crystal & space group & method & bulk modulus [GPa] & experiment \\
\hline
RhV3O9 & C2/c & r2SCAN meta-GGA & 46 & - \\
CoGaSn & I4/mmm & r2SCAN meta-GGA & 107 & - \\
Ca$_{2}$Fe(BO$_{3}$)$_{2}$ & P-1 & r2SCAN+U & 114 & - \\
fluorite-type lanthanum dihydride & Fm-3m & r2SCAN meta-GGA & 64 & bulk modulus 66.7 GPa (at room temperature, by high-pressure x-ray diffraction) \\
InTiS$_{2}$ & R-3m & r2SCAN meta-GGA & 47 & - \\
Gd$_{3}$Ni$_{13}$B$_{2}$ & P6/mmm & r2SCAN meta-GGA & 167 & - \\
ScNb$_{2}$ & I4/mmm & r2SCAN meta-GGA & 104 & - \\
Ho$_{5}$Tl$_{3}$ & I4/mcm & r2SCAN meta-GGA & 61 & - \\
ZrIrZn & Cmcm & r2SCAN meta-GGA & 172 & - \\
Ti$_{2}$Nb$_{3}$Mo$_{4}$ & P-3m1 & r2SCAN meta-GGA & 193 & - \\
skutterudite CoAs3 & Im-3 & r2SCAN meta-GGA & 124 & bulk modulus 101 GPa (skutterudite) \\
Ca2Pd2Pt2P3 & I-4m2 & r2SCAN meta-GGA & 127 & - \\